Computed values

Calculations on Ga2InAs2Sb [I-4m2, no. 119] with r2SCAN yield a density of 5.455 g/cm³, a mean distance to the nearest neighbour of 2.547 Å, a lattice constant a of 4.220 Å, a lattice constant c of 17.98 Å and a mean distance from the In site to its 4 nearest neighbours of 2.634 Å. With r2SCAN, we obtain for Nb3Sb [Pm-3n, no. 223] (remark: doubtful) an electron-phonon coupling constant λ of 0.372 and an electrons' mean free path at 300 K of 5.266 nm. In experiments on it, the electron–phonon coupling constant is 0.3 (A-15, average over Fermi surface, heat capacity). With PBEsol, we obtain for cubic cerium dioxide (+1.5% biaxial (001) strain at constant perpendicular cell length) an energy relative to the unstrained cell of 7.569 meV/atom and a mean in-plane stress, positive in tension of 6.577 GPa. With PBE, we obtain for D022 niobium trialuminide [I4/mmm, no. 139] (+2% [110] uniaxial strain, lateral dimensions fixed) a density of states within about 0.2 eV of the Fermi level of 0.137 states/eV per atom, an energy relative to the unstrained cell of 5.733 meV/atom and a uniaxial stress, positive in tension of 5.577 GPa. Calculations on hcp scandium with r2SCAN yield a resistivity at 300 K of 57.0 μΩ cm. When Sc (P63/mmc) is measured, the resistivity is 56.2 μΩ cm (electrical conductivity). With PET-OMAD-S (machine-learned potential), we obtain for alpha-gallium nitride an elastic constant C44 of 87.41 GPa, a Poisson's ratio (Hill average) of 0.263, a longitudinal speed of sound in a polycrystal of 7.225 km/s, a transverse speed of sound in a polycrystal of 4.096 km/s and an elastic Debye temperature of 602.8 K. In experiments on GaN (P63mc), the C44 is 105 GPa (wurtzite), the Poisson's ratio is 0.18 (single crystal, 298 K), the longitudinal speed of sound is 8 km/s (wurtzite), the transverse speed of sound is 4.44 km/s (from the single-crystal elastic constants) and the Debye temperature is 600 K (298 K). Calculations on Ti2RuCu [P4mm, no. 99] with PBEsol yield a lowest optical phonon at the zone centre (negative if imaginary) of 151.9 cm⁻¹. Calculations on Al2AsSb [P-4m2] (-1% biaxial strain in the (001) plane) with rSCAN yield a volume of 25.8 Å³/atom. With PBE, we obtain for PdZn [P4/mmm] (on the lattice of NiZn) a bulk modulus of 331 GPa. With PBEsol, we obtain for CaRu2P2 [I4/mmm] (on the lattice of LaRu2P2) a mean distance to the nearest neighbour of 2.493 Å and a mean distance from the Ca site to its 16 nearest neighbours of 3.265 Å. Calculations on zinc-blende ZnS [F-43m, no. 216] (+3% biaxial (001) strain at constant perpendicular cell length) with PET-OMat-S (machine-learned potential) yield an energy relative to the unstrained cell of 16.26 meV/atom and a mean in-plane stress, positive in tension of 4.023 GPa. Calculations on B3As2Sb [P3m1, no. 156] with optB86b-vdW yield a volume of 15.4 Å³/atom.